Simulation summary

crystal; symmetry; system; functional; remark; result; expt.
Ge3Si2C; I-4m2; at 2.5 GPa; N12-SX; doubtful; calculated band gap 0.31 eV; -
TiGeAs; No. 107; -; r²SCAN+SOC; doubtful: it includes the strain energy of another functional's geometry; formation energy -0.45 eV/atom; -
AcZn₂VN₄; No. 121; uniaxial [001] strain of +1%; MACE-MPA-0+D3(BJ) (machine-learned potential); -; uniaxial stress, positive in tension 0.922 GPa; -
InGa₂N₃; No. 44; 7.5 GPa; LDA; -; calculated smallest direct gap 1.021 eV; -
MgBe₅S₂Te₄; No. 156; uniaxial [0001] strain of +1.5%; PBEsol; -; lowest optical phonon at the zone centre (negative if imaginary) 29.70 cm⁻¹; -
TaNb2Ga; P4/mmm; -; WC; -; "density of states within about 0.2 eV of the Fermi level 0.534 states/eV per atom; mean Fermi velocity 3.635 10⁵ m/s"; -
ZrMo₂O₈; No. 15; uniaxially strained by -2.25% along [001], zero transverse strain; PBEsol; -; "energy relative to the unstrained cell 4.060 meV/atom; uniaxial stress, positive in tension -4.566 GPa"; -
TaRu₅Al₄; No. 123; -; r2SCAN; -; density of states within about 0.2 eV of the Fermi level 0.564 states/eV per atom; -
Al2CTe; P-4m2; -; r2SCAN; -; volume 18.8 Å³/atom; -
KGeBi; No. 160; -; r2SCAN; -; "density 5.198 g/cm³; mean distance to the nearest neighbour 3.026 Å; lattice constant a 4.263 Å; lattice constant c 19.53 Å; mean distance from the Bi site to its 3 nearest neighbours 2.820 Å"; -
KLi₂Bi; No. 166; -; PET-OMAD-S+D3(BJ) (machine-learned potential); -; bulk modulus 17 GPa; -
trigonal BaSi₂; No. 164; -; r2SCAN; -; "lattice constant a 4.057 Å; lattice constant c 5.380 Å; density 4.190 g/cm³; mean distance to the nearest neighbour 2.733 Å; shortest distance from Ba to its first shell of neighbours 3.313 Å; longest distance from Ba to its first shell of neighbours 3.313 Å"; a = 4.047, c = 5.33 Å (experimental value quoted from Evers), density 4.26 g/cm³ (high-pressure form, EuGe2 type)
chalcopyrite CuBS₂; -; -; PBEsol; -; "lattice constant a 4.946 Å; lattice constant c 9.012 Å; density 4.172 g/cm³; mean distance to the nearest neighbour 2.014 Å"; a = 5.044, c = 8.947 Å (powder X-ray diffraction)
CuIn2SbSe2; I-4m2; -; SOGGA; -; lowest optical phonon at the zone centre (negative if imaginary) 31.44 cm⁻¹; -
Nb₂Pd; No. 69; +1% isotropic strain within the (100) plane; HSE12s; "doubtful: differences from other cells or methods may come from unequal k-meshes, smearings or other settings; without LO-TO splitting"; highest zone-center phonon frequency 234 cm-1; -
Ag₂HgGeTe₄; No. 82; +0.75% isotropic strain within the (001) plane; PBEsol; -; volume 31.4 Å³/atom; -